DFT results

(110)-oriented ZB gallium arsenide surface, 22.0 Å film; PBEsol; surface formation energy 0.7 J m⁻² [experimental value: surface energy = 0.86 J/m² (zinc-blende, (110) face)]
Janus SnSSe (space group P3m1); LDA; atomic volume 23 Å³/atom
(100)-oriented monoclinic AlGaO$_{3}$ surface (space group C2/m), 5.9 Å film; PBEsol; surface formation energy 0.5 J m⁻²
galena (lead sulfide), (110) slab, 8.5 Å film; r2SCAN (remark: doubtful: it includes the strain energy of another functional's geometry); surface formation energy 0.3 J m⁻²
ordered Ge$_{0.75}$Sn$_{0.25}$ (space group P3m1); PBE; a 4.205 angstrom; lattice constant c 14.04 angstrom
Ag2Cd (space group Immm), (100) surface, 9.1 Å film; PBEsol; electronic density of states near the Fermi level (within about 0.2 eV) 0.350 states/eV per atom
(100)-oriented CdBe$_{4}$Se$_{5}$ surface (space group I-4m2), 7.4 Å film; PBEsol; CBM depth below vacuum 3.6 eV
SrCa3O4 (space group R-3m), (11-20) surface, 8.6 Å film; PBEsol; ionization potential 3.4 eV
MoPt2-type VPt2 (space group Immm), (010) surface, 5.7 Å film; MEAM (force field); surface formation energy 2.7 J m⁻²
1T-titanium diselenide; rev-vdW-DF2; atomic volume 21 Å³/atom [experimental value: volume = 21.80 Å³/atom (diffraction)]
(10-10)-oriented Hf$_{2}$TiC$_{3}$ surface (space group P-3m1), 11.1 Å film; PBEsol; surface formation energy 4.2 J m⁻²
La6Ag2SiGeS14 (space group P3); LDA (remark: doubtful: it includes the strain energy of another functional's geometry); alloy formation enthalpy from the P63 parent compounds La$_{3}$AgSiS$_{7}$ and La$_{3}$AgGeS$_{7}$ 0.385 meV/atom
Mg2GeSiN4 (space group P21); PBEsol; electron effective mass m* 0.30 m0
LiSi2N3 (space group Cmc21), neutral H interstitial, 36-atom cell; r2SCAN+D4; net spin magnetisation per cell 1 Bohr magnetons; largest local spin magnetic moment μ$_{spin}$ 0.058 Bohr magnetons
dihafnium silicide (space group I4/mcm); PET-OMAD-S (machine-learned potential); heat of formation -0.8 eV/atom [experimental value: formation enthalpy = -190 kJ/mol (298 K)]
CaMg2Sb2 (space group P-3m1), (0001) surface, 22.4 Å film; PBE+D3(BJ); CBM depth below vacuum 2.8 eV